Simulation summary

revPBE gives ZrNiSi₂ in No. 31 a calculated E_gap of 0.00 eV. GGA-PBE predicts that InGaNAs(112̄0) in No. 156 (5.6 Å film) has a calculated E_gap of 0.22 eV. GW (G₀W₀@PBE) predicts that cubic perovskite CsPbCl₃ has a calculated E_gap of 3.53 eV. PBE0@PBE predicts that Ca₂OsH₆(111) in No. 225 (8.3 Å film) has a calculated E_gap of 4.46 eV. GGA-PBEsol gives InGa₃P₂As₂(010) in No. 8 (10.0 Å film) a calculated E_gap of 0.81 eV. WC predicts that the (111) surface of L12 LaPb3 in Pm-3m (5.7 Å film) has a calculated E_gap of 0.00 eV. Experiment gives bulk LaPb3 (Pm-3m) a band gap of 0 eV (a metal, no gap). GGA-PBE predicts that the (11-20) surface of Li2NbBiO6 in R-3 (5.3 Å film) has a calculated E_gap of 1.07 eV. GGA-PBEsol predicts that CdZnNF(112̄0) in No. 156 (6.8 Å film) has a calculated E_gap of 0.15 eV. HSE06@PBE gives InAlN₂ in No. 156 a calculated E_gap of 1.92 eV. Measurements on Al0.5In0.5N (alloy, wurtzite, P63mc) find an optical gap of 2.56 eV (film, sputtered on sapphire, degenerate n-type 10^20-10^21 cm-3, Burstein-Moss shifted). LDA (VWN) gives Heusler Co₂ZnGe a calculated E_gap of 0.00 eV. r²SCAN predicts that Mo₂AsP(100) in No. 31 (8.3 Å film) has a calculated E_gap of 0.00 eV. GGA-PBEsol predicts that MoReS₂Se₂ in No. 8 has a calculated E_gap of 0.00 eV. r2SCAN+D3(BJ) gives K₄ZnP₂ in No. 166 a calculated E_gap of 1.34 eV. GLLB-SC predicts that an ultrathin sheet of W₂S₃Se in No. 6 (2 layers) has a calculated E_gap of 1.77 eV. PBE+D2 predicts that Ge3SnSi2N8 in Pm has a calculated E_gap of 2.03 eV. DFT-LDA predicts that CdFeO2 in I4122 has a calculated E_gap of 0.00 eV. RPBE gives Heusler MnNi₂Sb(110) (8.4 Å film) a calculated E_gap of 0.00 eV. HSE predicts that an ultrathin sheet of InGaSSe in No. 160 (2 layers) has a calculated E_gap of 2.04 eV. HSE06@PBE predicts that MgHgZn₂S₄ in No. 6 has a calculated E_gap of 2.22 eV. DFT-LDA predicts that an ultrathin sheet of MoReS₄ has a calculated E_gap of 0.00 eV. GGA-PBE gives ilmenite-type NaNbO3 in R-3 a calculated E_gap of 4.09 eV. When NaNbO3 (Pbcm) is measured, the optical gap is 3.5 eV (at an unstated temperature, by electron energy-loss spectroscopy, on a polycrystal). GGA-PBE predicts that PbSn₃O₈ in No. 65 has a calculated E_gap of 0.00 eV. GGA-PBEsol gives a film with its surfaces parallel to the (0001) planes of MgCd₃ (about 10 Å thick, with Na for the outermost Mg) a calculated E_gap of 0.00 eV. HSE06@PBE gives InGaS₃(010) in No. 8 (5.8 Å film) a calculated E_gap of 2.97 eV. Experimentally, bulk InGaS3 (P61) has a band gap of 2.73 eV (imaging spectroscopic ellipsometry).